- BeY3PS4 (P-43m), on the lattice of BeSc3PS4: HSE06 hybrid DFT calculated band gap Eg 2.45 eV
- perite (PbBiO₂Cl), -3% biaxial strain in the (100) plane: HSE06@PBE calculated Eg^dir 2.819 eV [experiment: PbBiO2Cl (Cmcm): optical gap = 2.45 eV (at an unstated temperature, by diffuse reflectance, on a powder)]
- monoclinic HfNbSi₂O₈ (P2), -1.2% uniaxial strain along [100]: GGA-PBEsol calculated band gap Eg 0.00 eV
- tetragonal VTi₂MoSi₈ (P4/mmm): GGA-PBE (remark: doubtful: it includes the strain energy of another functional's geometry) formation energy -0.39 eV/atom